{"formula": "orthorhombic CuRb₂Cl₄", "sg": "Cmce", "xc": "r2SCAN+D3", "bulk modulus [GPa]": 20}
{"formula": "orthorhombic MnGdO₃", "xc": "PBEsol", "enthalpy of formation [eV per atom]": -2.66}
{"formula": "Ca4GdO(BO3)3", "sg": "Cm", "xc": "HSE06", "bulk modulus [GPa]": 104}
{"formula": "tetragonal Pb₂RbBr₅", "sg": "I4/mcm", "xc": "revPBE+D3", "calculated minimum direct energy gap [eV]": 3.20, "experimental value": "optical gap = 3.51 eV (tetragonal layered, powder, optical absorption spectroscopy)"}